When Al5RhRu4 (P4/mmm) is calculated with optB88-vdW, the average volume per atom is 14 Å³ per atom.
We ran GW (G0W0 from PBEsol) on YLiSSe (Cmm2) and found that its calculated energy band gap is 3.2 eV.
We ran rVV10 on BiBr3 (bismuth(III) bromide) (C2/m) (+1% (001) biaxial strain) and found that its lowest zone-centre optic mode frequency (negative when imaginary) is 32.64 cm-1.
We ran r²SCAN on Al5As2Sb3 (I-4m2) (-1% (001) biaxial strain) and found that its average volume per atom is 26 Å³ per atom.
We ran HSE on PNSe (P3_2) and found that its average electron effective mass is 0.87 mₑ.
When Ba2Te2SeS (P1) (-2.4% (001) biaxial strain) is calculated with HSE, the average volume per atom is 36 Å³ per atom.
When InCu2 (C2/c) is calculated with HSE, the lowest zone-centre optic mode frequency (negative when imaginary) is 49.04 cm-1.
In experiments on InKTe2 (I4/mcm), the volume is 33.53 Å³/atom (diffraction). We ran vdW-DF3-opt1 on InKTe2 (I-4m2) and found that its average volume per atom is 35 Å³ per atom.
We ran HSE on Al2InAs2Sb (P3m1) and found that its calculated minimum direct band gap is 0.974 eV.
We ran rVV10 on Pb2GeO4 (lead orthogermanate) (P1) (using the SnPb2O4 cell parameters) and found that its lowest zone-centre optic mode frequency (negative when imaginary) is 43.25 cm-1.
When fluorite-type Sn2Pt (Fm-3m) is calculated with GGA-PBEsol (remark: doubtful), the density of states N(E) averaged over approximately EF ± 0.4 eV is 0.425 states/eV per atom.
When Ag2BaGe2 (I4/mmm) is calculated with r²SCAN, the formation enthalpy is -0.4 eV/atom.
When PtSrGe3 (I4mm) is calculated with RPA@r2SCAN, the formation enthalpy is -0.6 eV/atom.
We ran r²SCAN on In2Na2S3Se (C2) (using the Ag2In2S3Se cell parameters) (remark: without LO-TO splitting) and found that its highest-frequency Γ mode without LO–TO splitting is 351 cm-1.
We ran r2SCAN+D3(BJ)-ATM on NbGaSr2O6 (Fm-3m) (remark: without LO-TO splitting) and found that its highest-frequency Γ mode without LO–TO splitting is 858 cm-1.
We ran PBE0 on AlZnScO4 (R3m) and found that its calculated minimum direct band gap is 5.790 eV.